First-principles data

At the r2SCAN level, tetragonal InTlSe$_{2}$ (I4/mcm, no. 140) shows a V/N of 28.9 Å³ per atom. When it is measured, the volume is 27.77 Å³/atom (diffraction).
According to PBEsol, CuBiS2 (P3m1) has a V/N of 22.5 Å³ per atom. As measured, CuBiS2 (Pnma) has a volume of 21.85 Å³/atom (diffraction).